{"compound": "tetragonal Rh-Pt-Cd compound RhPtCd4", "space_group": "I4/mmm", "method": "MACE-MPA-0 (machine-learned potential)", "bulk elastic modulus [GPa]": 73}
{"compound": "cubic barium metastannate", "space_group": "Pm-3m", "method": "rigid-ion Morse (force field)", "bulk elastic modulus [GPa]": 154, "experimental value": "bulk modulus 146 GPa (cubic, ceramic)"}
{"compound": "orthorhombic Ga2AlP3 (gallium aluminum phosphide)", "space_group": "Imm2", "method": "PET-OMat-S (machine-learned potential)", "bulk elastic modulus [GPa]": 77}
{"compound": "tetragonal ordered Sc0.5In0.5N", "space_group": "P4/mmm", "method": "DFT (r2SCAN)", "bulk elastic modulus [GPa]": 198}
{"compound": "cubic elemental iron (Fe)", "space_group": "Fm-3m", "method": "AM05", "bulk elastic modulus [GPa]": 316, "experimental value": "Fe (Im-3m): bulk modulus 168.3 GPa (300 K)"}
{"compound": "tetragonal Ba-Bi-Pb compound BaBi2Pb", "space_group": "P4/mmm", "method": "BLYP", "bulk elastic modulus [GPa]": 30}
{"compound": "cubic K3PCl6", "space_group": "Fm-3m", "method": "MACE-MPA-0 (machine-learned potential)", "bulk elastic modulus [GPa]": 17}
{"compound": "hexagonal hafnium(III) nitride (HfN)", "space_group": "P6_3mc", "method": "DFT-PBEsol", "bulk elastic modulus [GPa]": 201, "experimental value": "HfN (Fm-3m): bulk modulus 260 GPa"}
{"compound": "hexagonal indium monophosphide (InP)", "space_group": "P6_3mc", "system": "keeping the InAs lattice", "method": "CHGNet 0.3.0 (machine-learned potential)", "bulk elastic modulus [GPa]": 31, "experimental value": "unstrained InP (F-43m): bulk modulus 71.1 GPa"}
{"compound": "Ga4TeSe2S", "space_group": "P3m1", "method": "PET-MAD-S 1.6+D3(BJ) (machine-learned potential)", "bulk elastic modulus [GPa]": 34}
{"compound": "YScGaN3", "space_group": "P3m1", "method": "PET-OMAD-S (machine-learned potential)", "bulk elastic modulus [GPa]": 187}
{"compound": "FeTaO4", "space_group": "F222", "method": "PET-OMat-S (machine-learned potential)", "bulk elastic modulus [GPa]": 167}